| Compound | Symmetry | System | Functional | Remark | Result | experiment |
|---|---|---|---|---|---|---|
| NbPd2 | Immm | +3% uniaxial strain along [100] | MGGAC | - | theoretical bandgap 0.00 eV | - |
| K6OSe2 | #164 | +4.5% [1-100]/[0001] shear strain | DFT-LDA | - | median optical transition energy E_med 5.023 eV | - |
| Zr3O | R-3c | +0.75% uniaxial strain along [11-20] | r2SCAN meta-GGA | - | density of states within about 0.2 eV of the Fermi energy 0.380 states/eV per atom; E_strained − E_unstrained 0.463 meV/atom; applied uniaxial stress (σ > 0 for tension) 1.074 GPa | - |
| Cu2InGaS4 | I-42m | - | r2SCAN meta-GGA | - | theoretical bandgap 0.61 eV | - |
| Ta7Co6 | R-3m | +1% uniaxial strain along [0001] | r2SCAN meta-GGA | - | unit-cell parameter a 4.921 Å; c-axis lattice parameter 26.30 Å; D_calc 14.63 g/cm3; average nearest-neighbor distance 2.548 Å; shortest bond length from Co to its first coordination sphere 2.405 Å; longest Co–neighbour distance in the first coordination sphere 3.006 Å | - |
| InAl4PSb4 | #82 | 1 GPa | HSE06 hybrid DFT | - | volume per atom 27.7 Å^3/atom | - |
| Co3As | #223 | - | r2SCAN meta-GGA | - | volume per atom 11.7 Å^3/atom | - |
| Ga3Al5As8 | #8 | uniaxial ε_[001] = +2.25%, ε_⊥ = 0 | HSE06@PBE | - | theoretical bandgap 1.61 eV | - |
| In3Al3As4Sb2 | #8 | - | DFT-LDA | doubtful: it includes the strain energy of another functional's geometry | ΔH_f -0.24 eV per atom | - |
| Zn2Hg2STe3 | P3m1 | - | MACE-MPA-0+D3(BJ) (machine-learned potential) | - | volume per atom 29.6 Å^3/atom | - |
| Hg6S4SeTe | #156 | uniaxially strained by -3% along [11-20] | r2SCAN meta-GGA | - | volume per atom 28.0 Å^3/atom | - |
| ZrTi2PdSi4 | #6 | (010)-plane biaxial strain: +0.8% | LAK | - | theoretical bandgap 0.00 eV | - |
| K4Pt2Te3Se | #8 | - | r2SCAN meta-GGA | - | directional harmonic mean hole mass ⟨1/m_h*⟩⁻¹ 1.421 m_e | - |
| Cs2TiCl2Br4 | #139 | - | SevenNet-0 (machine-learned potential) | - | G_Hill 2.73 GPa; VRH-averaged elastic modulus E 7.44 GPa; elastic modulus C11 12.77 GPa; elastic modulus C12 5.92 GPa; elastic modulus C13 8.06 GPa; elastic modulus C33 12.30 GPa | - |
| rock-salt mercury(II) oxide | #225 | 12 GPa | AM05 | - | volume per atom 13.2 Å^3/atom | HgO (Imm2) at ambient pressure: volume = 16.13 Å³/atom (diffraction) |
| Cu3Au-type VIr3 | - | 2 GPa | PET-OMAD-S (machine-learned potential) | - | G_Hill 217.4 GPa; VRH-averaged elastic modulus E 534.2 GPa; elastic modulus C11 538.3 GPa; elastic modulus C12 223.2 GPa; elastic modulus C44 269.7 GPa; Poisson's ratio (Voigt–Reuss–Hill average) 0.229 | - |
| HZO | #115 | (001)-plane biaxial strain: +2.4% | r2SCAN meta-GGA | - | E_strained − E_unstrained 22.22 meV/atom; avg. in-plane stress (+ = tension) 13.42 GPa | - |
| ScAlGe | #63 | - | HSE06 hybrid DFT | - | theoretical bandgap 0.00 eV | - |
| TiTaCu5Pt | Pmm2 | - | PET-OMat-S (machine-learned potential) | - | K_0 154 GPa | - |
| Au4S3 | #141 | - | DFT (PBEsol) | - | volume per atom 23.1 Å^3/atom | - |
| Na3AuTe2 | #214 | - | HSE06 hybrid DFT | - | theoretical bandgap 2.96 eV | - |
| Hg3SnS4 | #221 | - | PET-MAD-S 1.6 (machine-learned potential) | - | volume per atom 21.7 Å^3/atom | - |
| Ti3Te4 | #176 | constrained to the Sb3Te4 lattice | HSEsol | doubtful: a control may not isolate what it is meant to, or may not be quite as described | density of states within about 0.4 eV of the Fermi energy 0.666 states/eV per atom | - |
| C2As4O4Se3 | #15 | - | r²SCAN+D3(BJ) | - | theoretical bandgap 0.88 eV | - |